Simulation summary

At the DFT (PBEsol) level, the (001) facet of NiAu2Sn4 (C2/m) (thickness t = 11.5 Å) shows a calculated band gap of 0.00 eV. According to mBEEF, the (001) facet of TiCoAl (Cmcm) (thickness t = 8.0 Å) has a calculated band gap of 0.00 eV. According to DFT (r2SCAN), the (010) facet of Sr2HfPbO6 (P21/c) (thickness t = 5.9 Å) has a calculated band gap of 2.27 eV. As measured, bulk Cd2ZnSe3 (alloy, P63mc) has a band gap of 1.99 eV (295 K, photoluminescence). According to HISS, the (11-20) surface of Cd2ZnSe3 (P3m1) (10.5 Å film) has a calculated band gap of 2.62 eV.